First-principles data

BEEF-vdW run on Ba3Cr2S6 (space group R-3c), La substituting for Ba, 1 in 12 (remark: not the ground state; doubtful) finished: computed widest gap near the Fermi level = 0.243 eV
DFT-HSE06 run on MnYGeO5 (space group P-1) finished: computed widest gap near the Fermi level = 3.200 eV, computed gap between filled and empty levels = 3.200 eV, largest spin moment on one atom = 3.433 μB
DFT-HSE06 run on MoZrO4 (space group I4_1/amd) finished: computed widest gap near the Fermi level = 2.950 eV, computed gap between filled and empty levels = 2.950 eV, largest spin moment on one atom = 1.454 μB
HISS run on MnSb4Se7 (space group C2/m) (remark: not the ground state) finished: computed widest gap near the Fermi level = 0.966 eV, computed gap between filled and empty levels = 0.966 eV, largest spin moment on one atom = 4.643 μB
HSE06+D3(BJ) run on Mo2S3Se (space group Pmc2_1), neutral Cu_i center, 24-site supercell finished: computed widest gap near the Fermi level = 1.001 eV, computed gap between filled and empty levels = 0.000 eV [lab value: Mo2S3Se (alloy, P63/mmc): optical gap = 1.79 eV (1 layer, photoluminescence)]
LDA+U run on TiSiO4 (space group F-43m), neutral Ti_Si center, 24-site supercell finished: computed widest gap near the Fermi level = 4.108 eV, computed gap between filled and empty levels = 4.108 eV
DFT-HSE06 run on In6N5As (space group Cm), neutral N vacancy (site 3 of 3), 36-atom cell finished: computed widest gap near the Fermi level = 0.813 eV, computed gap between filled and empty levels = 0.000 eV
DFT-HSE06 run on TiCaO3 (space group Imma) finished: computed widest gap near the Fermi level = 3.761 eV, computed gap between filled and empty levels = 3.761 eV [lab value: TiCaO3 (orthorhombic, Pnma): band gap = 3.6 eV]